First-principles data

## Cu2 Ge1 S3 [Imm2, No. 44], uniaxial strain ∥ [010]: -2.25%, transverse dimensions constant
HSE results
remark: doubtful
calculated energy gap: 0.7 eV
lab value: unstrained Cu2 Ge1 S3 (Cc): band gap 1.65 eV (powder, 295 K, quantum-efficiency edge)

## CaMnS2O8 [C2/m]
HSE results
calculated energy gap: 6.0 eV

## Si9 Sn1 [R3m, No. 160]
r²SCAN results
remark: doubtful: the gap is so narrow that the bands may be crossed or inverted
calculated energy gap: 0.1 eV

## Pt1 S4 Sn1 [Imma, No. 74], keeping the SnPtSe<sub>4</sub> lattice
HSE12 results
calculated energy gap: 2.1 eV